Simulation summary

Calculations on the (11-20) surface of W2TiSiC4 (P3m1) (8.0 Å film) with HSE06 yield an E_vac − E_CBM of 4.25 eV.

With r2SCAN, we obtain for the ordered Cd0.8Hg0.2Se(11-20) surface (R3m, rhombohedral) (slab thickness = 6.5 Å) an E_vac − E_CBM of 4.17 eV.

Calculations on a 2D sheet of PtMn3S8 (R-3m, rhombohedral) (number of layers: 2) with r2SCAN yield an E_vac − E_CBM of 5.55 eV.

With r2SCAN+rVV10, we obtain for the ordered In0.2Ga0.8As0.4Sb0.6(100) surface (I-4m2, tetragonal) (slab thickness = 8.5 Å) an E_vac − E_CBM of 4.14 eV.

Calculations on the Sn2Te5(100) surface (C2/m, monoclinic) (slab thickness = 17.5 Å) with r2SCAN yield an E_vac − E_CBM of 3.97 eV.

With r2SCAN, we obtain for the CuScOS(100) surface (P4/nmm, tetragonal) (slab thickness = 12.6 Å) an E_vac − E_CBM of 2.91 eV.

With HSE06, we obtain for the MgKSbCl6(11-20) surface (P312, trigonal) (slab thickness = 6.7 Å) an E_vac − E_CBM of 3.12 eV.

Calculations on a slab cut parallel to the (100) plane of KGeF3 (approximately 14 Å thick, indexed in the ordered unit cell, with Cs on the outermost K sites) with r2SCAN yield an E_vac − E_CBM of 0.58 eV.

Calculations on a sheet of YI3 (R-3) (1 layer) with HSE06+D3 yield an E_vac − E_CBM of 3.18 eV.

With PBEsol+D3, we obtain for the ordered CdSe0.2Te0.8(100) surface (I-4m2, tetragonal) (slab thickness = 6.8 Å) an E_vac − E_CBM of 3.88 eV.

Calculations on the Ge3C2(110) surface (Imm2, orthorhombic) (slab thickness = 11.4 Å) with r2SCAN yield an E_vac − E_CBM of 4.49 eV.

With HSEsol+SOC, we obtain for the (100) surface of RbMgSb (P4/nmm) (17.0 Å film) an E_vac − E_CBM of 2.34 eV.

Calculations on the (11-20) surface of Ga4NP3 (P3m1) (9.2 Å film) with PBEsol yield an E_vac − E_CBM of 4.28 eV.

Calculations on the CdCaCs2I6(10-10) surface (P-3m1, trigonal) (slab thickness = 7.1 Å) with HSE06 yield an E_vac − E_CBM of 2.42 eV.

Calculations on a slab cut parallel to the (10-10) plane of RhNaRb2Br6 (approximately 13 Å thick, indexed in the ordered unit cell, with Cs on the outermost Rb sites) with PBEsol yield an E_vac − E_CBM of 3.47 eV.

With rVV10, we obtain for a 2D sheet of GaCl (C2/m, monoclinic) (number of layers: 4) an E_vac − E_CBM of 4.82 eV.

Calculations on a 2D sheet of In2Te5 (C2/m, monoclinic) (number of layers: 2) with mTASK yield an E_vac − E_CBM of 3.49 eV.

With r2SCAN, we obtain for the ordered AlAs0.25Sb0.75(11-20) surface (P3m1, trigonal) (slab thickness = 4.3 Å) an E_vac − E_CBM of 3.72 eV.

With HISS+SOC, we obtain for the (010) surface of CsOsNO3 (Pnma) (10.9 Å film) an E_vac − E_CBM of 3.69 eV.

With HSEsol, we obtain for the point defect Vac_{Te}^0 (site 3 of 9) in a sheet of Bi2Sc2Sb2Te9 (30-site supercell) (remark: doubtful) an E_vac − E_CBM of 4.73 eV.

Calculations on a 2D sheet of NiPtS4 (P2/m, monoclinic) (number of layers: 2) with HSE06+D3(BJ) yield an E_vac − E_CBM of 5.43 eV.

With PBEsol, we obtain for the Hg2MgSSe2(110) surface (Cmc21, orthorhombic) (slab thickness = 12.6 Å) an E_vac − E_CBM of 4.54 eV.

With PBEsol, we obtain for the SnWS3Te(010) surface (Imm2, orthorhombic) (slab thickness = 8.7 Å) an E_vac − E_CBM of 4.48 eV.

Calculations on the ZnLiPO4(100) surface (I-4, tetragonal) (slab thickness = 11.8 Å) with optB88-vdW yield an E_vac − E_CBM of 3.72 eV.

With rVV10, we obtain for a 2D sheet of GeS (P3m1, trigonal) (number of layers: 3) (remark: doubtful) an E_vac − E_CBM of 5.89 eV. When GeS (Pnma) is measured, the electron affinity is 4.11 eV (photoemission ionisation energy minus band gap).

With r2SCAN+D3(BJ)-ATM, we obtain for a 2D sheet of Ga5InSe5S (Cm, monoclinic) (1-layer slab) (remark: doubtful) an E_vac − E_CBM of 3.60 eV.

Calculations on the Ca5SrSe6(010) surface (C2/m, monoclinic) (slab thickness = 6.3 Å) with HISS yield an E_vac − E_CBM of 2.58 eV.

With r2SCAN, we obtain for a (100) film of TlInSe (about 11 Å thick (on the ordered crystal's own axes)) an E_vac − E_CBM of 3.56 eV.

With HSE06, we obtain for the HgCu2SiSSe3(010) surface (Cm, monoclinic) (slab thickness = 4.0 Å) an E_vac − E_CBM of 3.96 eV.

Calculations on the SnPb2STe2(11-20) surface (P3m1, trigonal) (slab thickness = 4.4 Å) with PBEsol yield an E_vac − E_CBM of 3.52 eV.

Calculations on the rhombohedral In2O3(0001) surface (slab thickness = 7.3 Å) with PBEsol yield an E_vac − E_CBM of 5.17 eV. As measured, In2O3 (Ia-3) has an electron affinity of 4.5 eV.

Calculations on the VMnKF6(11-20) surface (P312, trigonal) (slab thickness = 5.5 Å) with r2SCAN yield an E_vac − E_CBM of 2.91 eV.